Simulation summary

HfCoSi [F-43m] by WC => magnetic moment 0.25 μB/atom
intermetallic Fe₂CoPd [P4/mmm, No. 123], uniaxially strained by -3.6% along [001] by PBEsol => magnetic moment 1.91 μB/atom
TiCrN₂ (titanium chromium nitride) [P4/mmm, No. 123] by optB86b-vdW => magnetic moment 0.60 μB/atom
VMoSSe₃ [P3m1, No. 156], using the WMoSSe₃ cell parameters by LDA => magnetic moment 0.06 μB/atom
Sr2CaCr2O6 [I4/mmm] by PBE+U => magnetic moment 0.55 μB/atom
Co₂Si (cobalt silicide) [Fm-3m, No. 225], (111)-layered antiferromagnetic order by r²SCAN => magnetic moment 0.00 μB/atom
L12 MnPt3 [Pm-3m], at 6 GPa by r²SCAN => magnetic moment 1.15 μB/atom [lab value: MnPt3 (Pm-3m) at ambient pressure: saturation moment per atom = 1.01 μB]
ZrVN2 [P4/mmm] by revPBE => magnetic moment 0.30 μB/atom
FeAl [Pm-3m] by r²SCAN => magnetic moment 0.39 μB/atom
FeBi₂Se₄ (iron bismuth selenide), freestanding sheet, in-plane εxx = εyy = +3% by MS2 => magnetic moment 0.57 μB/atom
ScCrInC (scandium chromium indium carbide) [P-6m2, No. 187], using the ScNbInC cell parameters by PBEsol => magnetic moment 0.44 μB/atom
TaMnH [Amm2] by PW91 => magnetic moment 0.45 μB/atom
Cu₂ZnSnO₄ (copper zinc tin oxide) [P-3m1, No. 164], -2.4% (0001) biaxial strain by PBE (remark: doubtful: the smearing may have much effect on the result) => magnetic moment 0.00 μB/atom
FePS3, sheet by PBE => magnetic moment 0.80 μB/atom
VNbO₄ (vanadium niobium oxide) [Cmmm, No. 65] by SCAN => magnetic moment 0.32 μB/atom
HfZr₄VN₆ (hafnium zirconium vanadium nitride) [Pm, No. 6] by AM05 => magnetic moment 0.06 μB/atom